Simulation summary

At the GGA-PBEsol level, tetragonal BaO2 (P = 10 GPa) shows a hole mass (harmonic mean over directions) of 2.517 m_e.
According to PBEsol+D3(BJ), alpha-B in R-3m has a hole mass (harmonic mean over directions) of 0.279 m_e. Experimentally, B (β-rhombohedral, R-3m) has a hole mass of 1.8 m_e.
According to AM05, CaO3Zn2 in #139 (remark: doubtful) has a hole mass (harmonic mean over directions) of 0.959 m_e.
At the LDA level, Cs4I3Cl in Im-3m shows a hole mass (harmonic mean over directions) of 0.680 m_e, a shear modulus (Hill average) of 10.48 GPa, a Young's modulus (Hill average) of 26.30 GPa, a highest zone-centre vibration of the computed cell of 89.99 cm⁻¹, a Poisson's ratio (Hill average) of 0.254 and a longitudinal speed of sound in a polycrystal of 2.554 km/s.
At the GGA-PBEsol level, β-Li3Sb ((001) biaxial strain, ε_∥ = +1.6%, ε_⊥ = 0) shows a hole mass (harmonic mean over directions) of 0.281 m_e, an energy relative to the unstrained cell of 2.113 meV/atom and a mean in-plane stress, positive in tension of 1.158 GPa.
According to PBE+D3(BJ), CdCl2-type Br2Cd ([11-20] axis strained by +4.5%, remaining dimensions unchanged) (remark: doubtful) has a hole mass (harmonic mean over directions) of 1.319 m_e.
According to GGA-PBE, O3SiSn in #148 has a hole mass (harmonic mean over directions) of 0.445 m_e.
At the MS2 level, MgZnO2 in P4/mmm (-1.2% biaxial strain in the (001) plane) (remark: doubtful) shows a hole mass (harmonic mean over directions) of 0.889 m_e.
At the LDA level, TiNiSi in F-43m (+2.4% uniaxial strain along [001]) shows a hole mass (harmonic mean over directions) of 1.106 m_e and an energy relative to the unstrained cell of 5.435 meV/atom.
According to WC, NaCl-type CaS ([001] axis strained uniaxially by -1%) has a hole mass (harmonic mean over directions) of 0.470 m_e.
At the GGA-PBEsol level, wurtzite TeZn (P = 4.5 GPa) shows a hole mass (harmonic mean over directions) of 0.248 m_e, a shear modulus (Hill average) of 23.40 GPa, a Young's modulus (Hill average) of 63.17 GPa, an elastic constant C11 of 103.7 GPa and an elastic constant C12 of 57.70 GPa. In the lab, TeZn (F-43m) at ambient pressure shows a hole mass of 0.68 m_e, a shear modulus of 23 GPa (polycrystal, 298 K) and a Young's modulus of 61.1 GPa.
According to GGA-PBE, zinc-blende BP in #216 (P = 10 GPa) has a hole mass (harmonic mean over directions) of 0.282 m_e, a shear modulus (Hill average) of 175.0 GPa, a Young's modulus (Hill average) of 405.8 GPa, an elastic constant C11 of 384.5 GPa and an elastic constant C12 of 105.5 GPa. Experimentally, BP (F-43m) at ambient pressure has a shear modulus of 136 GPa, a Young's modulus of 362 GPa (polycrystal, nanoindentation) and a C12 of 100 GPa (293 K). Experimentally, BP (zincblende, F-43m) at ambient pressure has a C11 of 315 GPa.
At the GGA-PBEsol level, rock-salt RbI in Fm-3m shows a hole mass (harmonic mean over directions) of 1.055 m_e, a shear modulus (Hill average) of 5.30 GPa, a Young's modulus (Hill average) of 13.71 GPa, an elastic constant C11 of 27.36 GPa and an elastic constant C12 of 2.93 GPa. As measured, it has a shear modulus of 5 GPa, a Young's modulus of 13 GPa (polycrystal, 298 K), a C11 of 25.6 GPa (single crystal, 298 K, adiabatic) and a C12 of 3.58 GPa (single crystal, 240 K).
According to r²SCAN+rVV10, SeTeZn2 in #115 ([001] axis strained by +3%, remaining dimensions unchanged) has a hole mass (harmonic mean over directions) of 0.238 m_e.
According to TASK, bromellite (BeO) has a hole mass (harmonic mean over directions) of 1.076 m_e.
According to WC, Cs4H3F in Pm-3m has a hole mass (harmonic mean over directions) of 0.593 m_e.
According to GGA-PBEsol, CuAu-ordered GaInP2 has a hole mass (harmonic mean over directions) of 0.159 m_e, a shear modulus (Hill average) of 40.04 GPa, a Young's modulus (Hill average) of 101.9 GPa, an elastic constant C11 of 134.4 GPa and an elastic constant C12 of 31.28 GPa.
At the GGA-PBE level, c-AsB (P = 5 GPa) shows a hole mass (harmonic mean over directions) of 0.233 m_e.
At the GGA-PBEsol level, zinc-blende ZnS in F-43m (+1.5% biaxial strain in the (001) plane) shows a hole mass (harmonic mean over directions) of 0.351 m_e, an energy relative to the unstrained cell of 2.266 meV/atom and a mean in-plane stress, positive in tension of 1.337 GPa. In experiments on unstrained ZnS (zincblende, F-43m), the hole mass is 0.59 m_e (300 K).
At the r²SCAN level, macedonite (O3PbTi) (biaxially strained by -2% in the (001) plane) shows a hole mass (harmonic mean over directions) of 0.520 m_e, an energy relative to the unstrained cell of 3.616 meV/atom and a mean in-plane stress, positive in tension of -2.513 GPa.
At the GGA-PBEsol level, AlN2Y in #156 (biaxially strained by +2% in the (0001) plane) (remark: doubtful) shows a hole mass (harmonic mean over directions) of 2.178 m_e.
According to GLLB-SC, wurtzite OZn (P = 6 GPa) has a hole mass (harmonic mean over directions) of 0.700 m_e. In the lab, OZn (P63mc) at ambient pressure shows a hole mass of 0.59 m_e (overall value).
According to PBEsol+SOC, AsBGaSb in #160 has a hole mass (harmonic mean over directions) of 0.130 m_e.
At the GGA-PBE level, β-CSi ([110] axis strained uniaxially by -2%) shows a hole mass (harmonic mean over directions) of 0.505 m_e. Experiment gives unstrained CSi (3C, F-43m) a hole mass of 0.45 m_e.
At the PBE+D3(BJ) level, H2CdO2 in P-3m1 (-2.4% biaxial strain in the (0001) plane, other dimensions held) shows a hole mass (harmonic mean over directions) of 1.115 m_e, an energy relative to the unstrained cell of 6.362 meV/atom and a mean in-plane stress, positive in tension of -4.236 GPa.
According to WC, rock-salt MgSe in #225 has a hole mass (harmonic mean over directions) of 0.345 m_e.
At the WC level, LaO3Y in #156 (P = 6 GPa) (remark: doubtful) shows a hole mass (harmonic mean over directions) of 1.094 m_e.
According to PW91, Ca3PbTe4 in #221 has a hole mass (harmonic mean over directions) of 0.140 m_e.
At the GGA-PBEsol level, rock-salt BaTe in #225 (biaxially strained by +2% in the (110) plane) shows a hole mass (harmonic mean over directions) of 0.368 m_e, a shear modulus (Hill average) of 17.04 GPa, a Young's modulus (Hill average) of 42.67 GPa, an energy relative to the unstrained cell of 5.741 meV/atom and a mean in-plane stress, positive in tension of 1.111 GPa.
At the GGA-PBE level, Cs2NaYCl6 in Fm-3m (remark: doubtful) shows a hole mass (harmonic mean over directions) of 1.831 m_e.
At the GGA-PBEsol level, MgGeN2 in R-3m shows a hole mass (harmonic mean over directions) of 0.692 m_e, a shear modulus (Hill average) of 152.3 GPa, a Young's modulus (Hill average) of 363.6 GPa, an elastic constant C11 of 454.0 GPa and an elastic constant C12 of 114.1 GPa.
At the AM05 level, rock-salt CaSe in #225 shows a hole mass (harmonic mean over directions) of 0.386 m_e.